[r2SCAN+rVV10] CoRu4Mo (No. 187): net magnetic moment μ = 0.30 Bohr magnetons per atom
[DFT-HSE06] BaMg6Ag2 (P4/mmm), neutral Mg-on-Ag antisite, 36-atom cell, from the pure elements (remark: doubtful: it includes the strain energy of another functional's geometry): E_form = 0.54 eV
[DFT (LDA)] Rh3Ni5 (Cmmm): theoretical band-gap energy = 0.00 eV
[DFT-r2SCAN] Al4AuPt (No. 123), neutral vacant aluminum site (Va_Al), simulation box of 24 atoms: average outward breathing displacement of the defect's nearest neighbours = 0.008 Å, maximum host-atom displacement Δr_max = 0.088 Å
[DFT-PBEsol] Ru5Mo2W (No. 42): volume per atom = 14.1 Å^3/atom
[MACE-MPA-0 (machine-learned potential)] dialuminum triselenide (No. 156), neutral hydrogen in an interstitial position (H_i), supercell of 45 atoms, under selenium-rich conditions (remark: doubtful: it includes the strain energy of another functional's geometry): E_form = 0.23 eV
[DFT-PBEsol] RhYGe (No. 62): electronic density of states near the Fermi level (within about 0.4 eV) = 0.523 states/eV per atom
[DFT-PBEsol] aluminium, slab cut parallel to the (0001) plane, roughly 14 Å in thickness, outermost Al sites occupied by Ag (remark: doubtful): electronic density of states near the Fermi level (within about 0.2 eV) = 0.485 states/eV per atom
[HSE12s] ordered Sr0.5Ca0.5AuSn(11-20) slab (No. 164), film thickness 9.6 Å: electronic density of states near the Fermi level (within about 0.2 eV) = 0.307 states/eV per atom
[DFT-PBEsol] Ni2NdGe2 (No. 139): E_form = -0.68 eV per atom
[TASK] ytterbium dodecaboride(001) slab (No. 225), film thickness 11.2 Å: work function φ = 4.79 eV; vs lab value: YbB12 (phase not stated): work function = 4.2 eV (compact sample, effective value at 1900 K, thermionic emission)
[DFT-PBEsol] CoLa2SiGe (No. 8): E_form = -0.66 eV per atom
[r2SCAN+D3(BJ)-ATM] HfSc4Mg3 (No. 123): electronic density of states near the Fermi level (within about 0.4 eV) = 0.988 states/eV per atom
[DFT-HSE06] MnCoLaSr2O7 (No. 107), fluorine substituting for oxygen (F_O) (next to 1 Co and 1 Mn), substitution level 1/28 (remark: doubtful: the run may have ended in a false, metastable or unconverged electronic or spin state): electronic density of states near the Fermi level (within about 0.4 eV) = 0.030 states/eV per atom, spin polarization around the Fermi energy = 99.99 %, net spin magnetisation per cell = 13 μ_B, largest local spin magnetic moment μ_spin = 2.995 μ_B
[r2SCAN+rVV10] ordered NbWS0.5Te3.5 (No. 156), chlorine substituting for sulfur (Cl_S), substitution level 1/4: electronic density of states near the Fermi level (within about 0.4 eV) = 0.478 states/eV per atom
[DFT-PBEsol] Ga4AlP4As (I-4m2), (100) surface, 3.9 Å film: ionization potential (IP) = 5.41 eV
[DFT-HSE06] ordered Fe2CoSi0.5Ge0.5 (No. 115): theoretical band-gap energy = 0.00 eV
[DFT-PBEsol] lutetium disilicate (No. 92), neutral vacant silicon site (Va_Si), simulation box of 44 atoms (remark: doubtful): theoretical maximum gap around the Fermi energy = 2.938 eV; vs lab value: undoped Lu2Si2O7 (C2/m): optical gap = 7.15 eV (10 K, exciton peak in synchrotron VUV luminescence excitation)
[DFT-PBEsol] Al2Fe3Ti(101) slab (No. 123), film thickness 10.9 Å (remark: doubtful): average nearest-neighbor distance = 2.412 Å, film thickness t from the outermost nuclear positions = 9.870 Å, smallest interatomic separation = 2.324 Å
[DFT-r2SCAN] orthorhombic tungsten(IV) telluride, two-dimensional (2D) nanosheet, 2-layer: electronic density of states near the Fermi level (within about 0.2 eV) = 0.146 states/eV per atom
[HSE12s] Y3Si(010) slab (No. 62), film thickness 4.5 Å (remark: doubtful: it includes the strain energy of another functional's geometry): surface energy = 1.19 J m⁻²
[DFT-HSE06] GaZnAsS(11-20) slab (No. 160), film thickness 5.9 Å: CBM depth below vacuum = 4.08 eV
[DFT-r2SCAN] BeNaSb(11-20) slab (No. 194), film thickness 8.3 Å: surface energy = 0.75 J m⁻²
[DFT-PBEsol] ordered Hf0.6Zr0.4N (No. 8), neutral vacant zirconium site (Va_Zr) (site 2 of 2), simulation box of 30 atoms: average outward breathing displacement of the defect's nearest neighbours = 0.250 Å, maximum host-atom displacement Δr_max = 0.260 Å
[DFT-HSE06] CoRhScSi2 (No. 119): theoretical band-gap energy = 0.00 eV
[DFT-HSE06] ordered Cd0.8Zn0.2S0.2Te0.2Se0.6 (No. 5): theoretical band-gap energy = 1.51 eV
[r2SCAN+D3(BJ)] Ga8TeSe7 (P1): theoretical maximum gap around the Fermi energy = 1.292 eV, theoretical ε(lowest unoccupied) − ε(highest occupied) = 1.292 eV
[rVV10] La2Te5 (No. 63), neutral lanthanum self-interstitial (La_i), supercell of 28 atoms, under lanthanum-rich conditions (remark: doubtful: the cell, or its vacuum, may be too small for this result): E_form = 1.83 eV
[DFT-r2SCAN] Co2RhSc3(110) slab (No. 123), film thickness 8.8 Å: average nearest-neighbor distance = 2.666 Å, film thickness t from the outermost nuclear positions = 6.793 Å, smallest interatomic separation = 2.620 Å
[AM05] Ba3SiO5 (I4/mcm): theoretical maximum gap around the Fermi energy = 3.578 eV, theoretical ε(lowest unoccupied) − ε(highest occupied) = 3.578 eV
[DFT-r2SCAN] Pt9Fe2Cr (No. 123): theoretical band-gap energy = 0.00 eV
[DFT-r2SCAN] InSnBi (I4mm), (100) surface, 9.0 Å film: average nearest-neighbor distance = 3.184 Å, film thickness t from the outermost nuclear positions = 7.697 Å, smallest interatomic separation = 3.073 Å